Computed values

Ag2In3 (P-3m1, no. 164)
functional: r2SCAN
average DOS within approximately ±0.2 eV of the Fermi level: 0.366 states/eV per atom
Drude plasma energy ħω_p averaged over directions: 7.551 eV
basal-plane Drude plasma energy ħω_p: 7.384 eV
c-axis unscreened plasma energy: 7.876 eV
product of resistivity and electron mean free path, averaged over directions: 11.06 10⁻¹⁶ Ω m²
in-plane ρλ product: 11.65 10⁻¹⁶ Ω m²

HfWMoC3 (P3m1, no. 156)
functional: PBEsol
formation energy: -0.29 eV/atom

MgZnO2 (P-6m2, no. 187), uniaxial [1-100] strain of +2%
functional: rigid-ion Morse (force field)
atomic volume: 11.0 Å3/atom

delafossite CuLaO2
functional: r2SCAN
CBM effective mass: 0.75 mₑ

hcp Y (P63/mmc), at 4 GPa
functional: PBEsol
bulk modulus: 53 GPa
observed: Y (P63/mmc) at ambient pressure: bulk modulus = 41 GPa (293 K, adiabatic)

TaV2 Laves phase (Fd-3m, no. 227), under biaxial strain of +2% in the (001) plane
functional: LDA
atomic volume: 14.5 Å3/atom
observed: unstrained TaV2 (Fd-3m): volume = 15.29 Å³/atom (diffraction)

SrWSe4 (I41/a, no. 88)
functional: PBE
atomic volume: 30.9 Å3/atom

CdHg2S3 (I-4m2)
functional: PET-OMAD-S (machine-learned potential)
atomic volume: 25.1 Å3/atom

kotulskite (PdTe), under biaxial strain of +1.5% in the (0001) plane
functional: PET-MAD-S 1.6 (machine-learned potential)
strain energy: 4.153 meV per atom
mean biaxial stress (tension positive): 2.012 GPa

In (I4/mmm), +3% uniaxial strain along [100], other dimensions held
functional: PBEsol
average distance from each atom to its closest neighbor: 3.304 Å

3C-SiC (F-43m), +3% biaxial strain in the (110) plane
functional: PBEsol
bulk modulus: 180 GPa
observed: unstrained SiC (3C zinc blende, F-43m): bulk modulus = 237 GPa (powder XRD in diamond anvil cell)

B3 BeTe, uniaxial [111] strain of -1%
functional: PBEsol
bulk modulus: 63 GPa
observed: unstrained BeTe (F-43m): bulk modulus = 66.8 GPa